Computed values

## ZnMgSe₂ in I4̄2d, tetragonal
PBEsol results
electron effective mass: 0.14 m_0

## SnCo₄Fe₈Ge₃ in P4̄3m, cubic
PBEsol results
wavenumber of the lowest-lying optical phonon at the Brillouin zone centre (negative if imaginary): 106.9 cm-1

## RhCs₂I₅ in P4/mmm, tetragonal
SevenNet-0 (machine-learned potential) results
VRH shear modulus G: 3.14 GPa
aggregate Young's modulus Y (VRH): 8.01 GPa
elastic tensor component C11: 9.45 GPa
elastic tensor component C12: 1.61 GPa
elastic tensor component C13: 4.16 GPa
elastic tensor component C33: 19.62 GPa

## Hg₂SO₄ in P2/c, monoclinic, under biaxial strain of +1.2% in the (001) plane
r2SCAN+D3(BJ) results
longest Hg bond length in the first coordination shell: 2.230 Å
lattice strain perpendicular to the (001) planes: -1.532 %

## BiNiIrSrSb in P4/nmm, tetragonal
r²SCAN results
theoretical VBM–CBM gap: 0.00 eV

## AuTlSe in P4/nmm, tetragonal
r2SCAN+rVV10 results
bulk modulus: 41 GPa

## B2 ZrCu
r²SCAN results
remark: without LO-TO splitting
highest-frequency Γ mode without LO–TO splitting: 155 cm-1

## Co₇Nb in Fm3̄m, cubic
PET-OMat-S (machine-learned potential) results
wavenumber of the lowest-lying optical phonon at the Brillouin zone centre (negative if imaginary): 85.94 cm-1

## 2H delafossite CrCuO₂, ++−− spin pattern
WC results
magnetic moment per atom: 0.00 μ_B/atom

## HfZr2PdNi3Sb4 in Pm, -0.8% biaxial strain in the (001) plane
r²SCAN results
longest Hf bond length in the first coordination shell: 3.330 Å
lattice strain perpendicular to the (001) planes: 0.711 %

## Zn₃Pd₅ in Cmmm, orthorhombic, under biaxial strain of -1.5% in the (010) plane
OFR2 results
electronic DOS in a window of about ±0.2 eV centered on the Fermi energy: 0.341 states/eV per atom

## CaBa₄O₅ in I4/m, tetragonal
MACE-MPA-0 (machine-learned potential) results
remark: without LO-TO splitting
highest-frequency Γ mode without LO–TO splitting: 308 cm-1

## FeRuP₄ in P2/m, monoclinic, +2% biaxial strain parallel to (001), zero out-of-plane strain
rMS-RPBEl results
remark: doubtful
hole eff. mass (directional harmonic avg.): 0.714 m_0

## W₂Ta in P6₃/mmc, hexagonal
r²SCAN results
elastic tensor component C33: 386.6 GPa
elastic tensor component C44: 71.00 GPa
ν (Hill average): 0.351
longitudinal sound velocity v_l (polycrystalline): 4.691 km s⁻¹
shear sound speed (polycrystalline): 2.248 km s⁻¹
Debye temperature from elastic constants: 290.9 K

## Y₃Sc₄Te in Cmmm, orthorhombic
AM05 results
electronic DOS in a window of about ±0.2 eV centered on the Fermi energy: 1.688 states/eV per atom

## V₂La in P6/mmm, hexagonal
HSE06 results
remark: not the ground state; doubtful: it relaxed to a cell whose proportions differ from the given one's by over 8%
heat of formation: 0.90 eV atom⁻¹

## TaP₂ in P6/mmm, hexagonal
r²SCAN results
heat of formation: 0.35 eV atom⁻¹

## uzonite (As₄S₅)
optPBE-vdW results
heat of formation: -0.23 eV atom⁻¹

## W₂S₂TeSe in Imm2, orthorhombic
PET-MAD-S 1.6 (machine-learned potential) results
VRH shear modulus G: 23.02 GPa
aggregate Young's modulus Y (VRH): 61.74 GPa
ν (Hill average): 0.341
longitudinal sound velocity v_l (polycrystalline): 3.365 km s⁻¹
shear sound speed (polycrystalline): 1.652 km s⁻¹
Debye temperature from elastic constants: 200.3 K

## VAg₃SSe₃ in R3m, rhombohedral
PBEsol results
remark: doubtful
electron effective mass: 3.76 m_0

## Ga₅IrZr in P4/mmm, tetragonal, under biaxial strain of -2% in the (001) plane
PBEsol results
V/N: 16.4 Å³/atom

## IrGe in F-43m
HSE06 results
V/N: 20.5 Å³/atom
experiment: IrGe (Pnma): volume = 15.37 Å³/atom (diffraction)

## SbGaNAs in Pmm2, orthorhombic
r²SCAN results
V/N: 20.2 Å³/atom

## Sn₃O₄ in P2₁/c, monoclinic, [001] axis strained uniaxially by -0.75%
rev-vdW-DF2 results
electron effective mass: 0.58 m_0

## Ag₃RhSc₄ in P4/mmm, tetragonal
PBEsol results
heat of formation: -0.47 eV atom⁻¹

## InPd₂Li in Fm3̄m, cubic, lattice fixed to that of ZrPd₂In
WC results
theoretical VBM–CBM gap: 0.00 eV

## Al₃GaInSb₅ in R3m, rhombohedral, ordered R3m structure with 29% unlike-atom pairs
PBEsol results
configurational energy relative to the ordered R3m structure containing 14% unlike pairs: -0.430 meV/atom

## BAl2P2As in P3m1
SevenNet-0 (machine-learned potential) results
heat of formation: -0.31 eV atom⁻¹

## Bi₂NaLiTe₄ in P2/m, monoclinic
PBEsol results
theoretical minimum direct energy gap: 1.186 eV

## Hg₄SSe₂Te in R3m, rhombohedral, under biaxial strain of +1.5% in the (101̄0) plane
r²SCAN results
a-axis lattice constant: 4.362 Å
c-axis length: 43.84 Å
mass density: 7.606 g/cc
⟨d_NN⟩: 2.667 Å
longest Te bond length in the first coordination shell: 2.851 Å
lattice strain perpendicular to the (101̄0) planes: -1.711 %

## C₄H₁₁NO₂Te in Pmn2₁, orthorhombic, pressure: 1.5 GPa
r2SCAN+D3(BJ) results
longest H bond length in the first coordination shell: 1.095 Å
relative volume variation: -9.851 %

## C₅H₅FIN in P2₁/m, monoclinic, pressure: 1.5 GPa
rVV10 results
remark: doubtful
hole eff. mass (directional harmonic avg.): 1.621 m_0